Simulation summary

Y₂AlGaO₄S₂ [I4mm] was studied in GGA-PBEsol, where its longitudinal wave velocity of the polycrystalline aggregate equals 6.691 km s⁻¹, its speed of sound (shear waves, polycrystal) equals 3.700 km s⁻¹ and its Debye temperature (elastic) equals 499.8 K.
Within PET-OMat-S (machine-learned potential), titanium vanadium silicide (Ti₂VSi₂) [P4/mbm] is found to have a cell volume per atom of 14.6 A^3/atom.
Within r2SCAN+rVV10, NaZrAsO₅ [C2/c] is found to have a formation energy per atom of -2.48 eV per atom.
NiAs-type RhBi [P6₃/mmc] was studied in LDA+SOC, where its N(E) within ~0.2 eV of EF equals 0.641 states/eV per atom and its average electron speed at the Fermi level equals 5.812 10⁵ m/s.
In experiments on unstrained ZnO (P63mc), the thermal conductivity is 60 W/(m K) (300 K) and the thermal conductivity is 55 W/(m K) (along c, 295 K, time-domain thermoreflectance). In experiments on unstrained ZnO (wurtzite, P63mc), the thermal conductivity is 60 W/(m K) (in the basal plane). rock-salt zinc(II) oxide (+0.75% uniaxial strain along [001]) was studied in PET-OMat-S+D3(BJ) (machine-learned potential), where its κl,avg (300 K) equals 7.709 W/m·K, its κ_lat ⊥ c at room temperature equals 8.044 W/m·K, its κL,c(300 K) equals 7.040 W/m·K and its mean κ_lat of the monoisotopic crystal at room temperature equals 7.792 W/m·K.
Mo₂IrNi intermetallic [Cmmm] was studied in r²SCAN, where its formation energy per atom equals -0.11 eV per atom.
Within AM05, copper tin fluoride (CuSnF₆) [P-1] (remark: doubtful) is found to have a net magnetization of 0.12 μB/atom.
Within PET-OMAD-S (machine-learned potential), rock-salt SrS [Fm-3m] (-0.8% uniaxial strain along [111]) is found to have a ΔE vs. the undeformed cell of 0.358 meV per atom and a uniaxial tensile stress (negative in compression) of -0.515 GPa.